Computed values

formula	space group	system	theory	remark	formation energy [eV atom⁻¹]	measured
Mg₂Rh₃Si	Cmmm, No. 65	-	PBEsol	-	-0.73	-
HfSn₂S₆	P3̄1m, No. 162	2D sheet, 1 layer	LDA	doubtful: it includes the strain energy of another functional's geometry	-0.82	-
Li2PbGeSe4	I-42m	-	optB86b-vdW	doubtful: it includes the strain energy of another functional's geometry	-0.74	-
Hf₃SSe₃Te₂	Cm, No. 8	-	optB88-vdW	doubtful: it includes the strain energy of another functional's geometry	-1.32	-
HfSnPtSe₆	Cm, No. 8	2D sheet, 1 layer	LDA	doubtful: it includes the strain energy of another functional's geometry	-0.60	-
Sc₄Ir₃	R3̄m, No. 166	-	PET-OMat-S (machine-learned potential)	-	-0.92	-
Sr₂CuSO₂	Immm, No. 71	-	MS-PBEl	doubtful: it includes the strain energy of another functional's geometry	-1.61	-
Sr₂Zn₃O₅	Immm, No. 71	-	MACE-MPA-0 (machine-learned potential)	-	-2.02	-
V4CuAgGa2	Pm	-	rev-vdW-DF2	doubtful: it includes the strain energy of another functional's geometry	-0.04	-
BaCF	C2/m, No. 12	-	PET-MAD-S 1.6 (machine-learned potential)	-	-2.19	-
CaPbSn₂Te₄	Imma, No. 74	-	MACE-MPA-0 (machine-learned potential)	-	-0.66	-
TaSnPt₂Se₈	Pm, No. 6	-	HSE06+D3(BJ)	doubtful: it includes the strain energy of another functional's geometry	-0.49	-
BaW₃Se₃	P6₃/m, No. 176	-	r2SCAN	-	-0.72	-
CuSbSF₂	Cmcm, No. 63	-	PBEsol	-	-1.24	-
Ba₂AuSe	Cmcm, No. 63	-	r²SCAN+D3(BJ)+SOC	doubtful: it includes the strain energy of another functional's geometry	-1.53	-
Y₂PdGa₂	C2/m, No. 12	-	PBEsol	-	-0.82	-
MgGaAs	C2, No. 5	-	WC	doubtful: it includes the strain energy of another functional's geometry	-0.33	-
BaPt2Zn4	P42/mnm	-	MACE-MPA-0 (machine-learned potential)	-	-0.53	-
YSc₅SiSe₃S₂	Cm, No. 8	-	r2SCAN	-	-1.82	-
Ca₂Nb₂O₇	C2/m, No. 12	-	PBEsol	-	-2.98	Ca2Nb2O7 (P21): formation enthalpy -3.153 eV/atom (298.15 K)
Sn₄Ge₃C	Cm, No. 8	-	PET-OMAD-S (machine-learned potential)	-	0.31	-
BaSrCuSi₂O₇	P2₁, No. 4	-	r²SCAN+D4	-	-2.84	-
SrS₂O₆	R3, No. 146	2D sheet, 1 layer	PBEsol	doubtful: it includes the strain energy of another functional's geometry	-1.70	-
BaNiF₄	Cmc2₁, No. 36	-	r2SCAN	-	-3.25	-